First-principles data

DFT-PBEsol predicts that HfKLaO6Ti in Pmm2, orthorhombic (2/2 SL) has a theoretical energy gap of 2.24 eV.
When Fe0.5Cr0.5 (alloy, Im-3m) is measured, the saturation moment per atom is 0.93 μB (saturation magnetisation at 0 K). revPBE gives CsCl-type CrFe (1/1 SL) a magnetic moment per atom of 0.92 Bohr magnetons per atom.
HSE06@PBE predicts that a free-standing 2D crystal of MoSe2 (bilayer, 180° twist, Se on top of Se) has a VBM depth below vacuum of 5.44 eV.
PW91 predicts that CdO2Zn in P3m1, trigonal (remark: doubtful: so small a gap may close between the k-points) has a theoretical energy gap of 0.06 eV.
DFT (LDA) gives Mo2N4TiZr in Pmm2, orthorhombic (1/1 SL) a volumetric mass density of 8.054 g/cc, an average nearest-neighbor distance ⟨dNN⟩ of 2.129 Å, an a-axis length of 2.918 Å, a b-axis lattice constant of 5.427 Å, a unit cell dimension c of 5.039 Å and an average distance from Ti to its 6 nearest neighbors of 2.175 Å.
PW91 gives Ca4AsPO in P4/mmm (2 + 2 superlattice) a theoretical energy gap of 1.24 eV.
PBE+D3(BJ) predicts that a free-standing 2D crystal of GaInTe2 (bilayer, 0° twist, Te atop Ga) has an a-axis length of 4.182 Å, an average nearest-neighbor distance ⟨dNN⟩ of 2.690 Å, a geometric thickness (center to center of the outermost atoms) of 13.84 Å and a centre-to-centre interlayer spacing of 8.518 Å.
rev-vdW-DF2 predicts that a sheet of GaS (two layers, turned 180°, S over Ga) has a CBM depth below vacuum of 4.05 eV.
MACE-MPA-0 (machine-learned potential) gives GeHfO8SiZr in I-4, tetragonal (1/1 SL) an elastic stiffness constant C44 of 72.98 GPa, a maximum phonon frequency at Γ (simulation cell) of 795.6 cm-1, a νH of 0.317, a longitudinal sound speed in the polycrystalline material of 7.135 km/s, a transverse acoustic velocity vT in polycrystalline form of 3.696 km/s and a θD from elastic constants of 563.8 K.
DFT (LDA) predicts that a sheet of CoTe2 (two layers, parallel, Te over Te) has a N(E) within ~0.2 eV of EF of 0.576 states/eV per atom and an adhesion energy between the two layers of 0.425 J m⁻².
PBE+D3 gives a free-standing 2D crystal of Bi2SeTe2 (bilayer, 0° twist, Te atop Bi) a VBM depth below vacuum of 5.12 eV.
DFT-r2SCAN gives CsCu2RbS4 in Amm2, orthorhombic (1/1 SL) an effective mass of electrons of 0.86 m0.
In experiments on MnAs (Pnma), the volume is 16.73 Å³/atom (diffraction). MACE-MPA-0 (machine-learned potential) gives MnAs in P63/mmc a volume per atom of 16.5 Å³ per atom.
DFT-HSE06 gives a sheet of BiSbSe3 (two layers, turned 180°, Se over Sb) a theoretical energy gap of 0.85 eV.
SCAN gives a free-standing 2D crystal of BSb (180°-twisted bilayer with Sb in the hollow position) a work function φ of 4.87 eV.
SevenNet-l3i5 (machine-learned potential) predicts that CoCrNiSb2Ti in R3m, rhombohedral (2/2 SL) has an E_f of -0.33 eV/atom.